Crystal, Space group, System, Method, Remark, top zone-centre optical mode [cm-1], experiment
TiWC, "P3m1, trigonal", -, DFT-PBEsol, without LO-TO splitting, 689, -
Pt7Si4, "Imm2, orthorhombic", -, PET-OMat-S (machine-learned potential), without LO-TO splitting, 392, -
2H-SiGe, -, -1.6% biaxial strain in the (0001) plane, PET-OMat-S (machine-learned potential), without LO-TO splitting, 409, "Si0.5Ge0.5 (diamond-type random alloy, Fd-3m): highest zone-centre phonon = 490 cm⁻¹ (film, 300 K, Raman scattering)"
In3Al2N4Sb, "Cm, monoclinic", -, DFT-PBEsol, without LO-TO splitting, 653, -